Calculated properties

At the PET-OMat-S (machine-learned potential) level, Cs₂RbAsBr₆ (Fm3̄m, cubic) ((001) biaxial strain, ε = +1%) shows an E_strain of 0.835 meV per atom and a mean in-plane stress σ∥ (positive = tensile) of 0.306 GPa.

According to LDA, Sr₂OCl₂ (Cmmm, orthorhombic) (cell parameters taken from Ba₂OCl₂) has a calculated min. direct gap of 3.450 eV.

At the PBE+D3(BJ) level, GaNbSe₄ (P2/m, monoclinic) (cell parameters taken from GaNbS₄) shows a calculated energy band gap of 0.00 eV.

According to PET-MAD-S 1.6 (machine-learned potential), Ti₂N (R3̄m, rhombohedral) (remark: without LO-TO splitting) has a highest Γ-point phonon frequency of 612 1/cm.

At the GLLB-SC level, Sn2Ge2Se3Te (Pm) (-0.8% uniaxial strain along [010]) shows an electron effective mass of 0.32 m_0.

At the PBE+D3(BJ) level, tetradymite-type Sb₂SeTe₂ (under biaxial strain of +1.6% in the (0001) plane, other dimensions fixed) shows an E_strain of 4.854 meV per atom and a mean in-plane stress σ∥ (positive = tensile) of 1.609 GPa.

At the PW91 level, a 2D sheet of NbSnSe₄ (remark: doubtful) shows a WF of 5.38 eV.

At the HSE level, BaSrZr₂O₆ (Amm2, orthorhombic) (remark: doubtful: it includes the strain energy of another functional's geometry) shows an E − E(Pmm2 ordering) of -3.355 meV per atom.

According to RPBE, a 2D sheet of ZrPtS₂Te₂ (remark: doubtful: the gap is so narrow that the bands may be crossed or inverted) has a calculated min. direct gap of 0.346 eV.

According to MACE-MPA-0 (machine-learned potential), V₂Te₃ (R3̄, rhombohedral) (remark: without LO-TO splitting) has a highest Γ-point phonon frequency of 183 1/cm.

At the GGA-PBE level, InGaO₃ (Cm, monoclinic) (+1% [010] uniaxial strain) shows an electron effective mass of 0.17 m_0.

At the PET-MAD-S 1.6 (machine-learned potential) level, Ga₂AlNSb₂ (I4̄m2, tetragonal) shows a lowest optical phonon frequency at Γ (imaginary shown as negative) of 45.46 1/cm.

At the GGA-PBE level, a 2D sheet of SnBiSbSe₄ shows a mean 2D Young's modulus of 80.72 N/m.

According to revPBE, CsCl-type NiMn has a total magnetic moment per atom of 2.24 μB/atom.

At the rSCAN level, CsCl-type RbCl ((110) biaxial strain, ε = -1.2%) shows an atomic volume of 29.5 Å3/atom. When unstrained RbCl (Fm-3m) is measured, the volume is 35.63 Å³/atom (diffraction).

According to GFN1-xTB (tight binding), NiSi₂ (Fm3̄m, cubic) ((001) biaxial strain, ε = +1.5%) (remark: without LO-TO splitting) has a highest Γ-point phonon frequency of 228 1/cm.

According to LDA, HfTaNb2N4 (P2/m) has a length of lattice vector a of 5.375 Å, a cell parameter along the b axis of 3.093 Å, a lattice parameter c of 5.375 Å, a D_calc of 11.84 g cm⁻³, an avg. NN distance rNN of 2.180 Å and a β (conventional cell) of 109.4 deg.

At the GLLB-SC level, Sn₃GeO₄ (C2/m, monoclinic) (external pressure of 4.5 GPa) shows an electron effective mass of 0.33 m_0.

According to GW (G₀W₀@PBE), La2SSe2 (P-6m2) (+1.2% biaxial strain in the (10-10) plane) has a calculated energy band gap of 2.00 eV.

According to LAK, a 2D sheet of Bi₂Se₃ has a calculated energy band gap of 1.39 eV.

According to r2SCAN0, ZrSnS₃Se (P3m1, trigonal) (cell parameters taken from TiSnS₃Se) has a calculated energy band gap of 1.56 eV.

At the LAK level, Co₆ZrSiGe₅ (P6mm, hexagonal) ((0001) biaxial strain, ε = -1.5%) shows an E_strain of 6.539 meV per atom and a mean in-plane stress σ∥ (positive = tensile) of -5.446 GPa.

According to GGA-PBE, NbZrN₂ (P3m1, trigonal) has an average DOS within approximately ±0.2 eV of the Fermi level of 0.710 states/eV per atom and a Fermi velocity averaged over the Fermi surface of 2.874 10⁵ m/s.

At the GGA-PBE level, Hg₄S₂SeTe (P1, triclinic) (ordered, space group Cm, 46% unlike pairs) shows an atomic volume of 30.8 Å3/atom.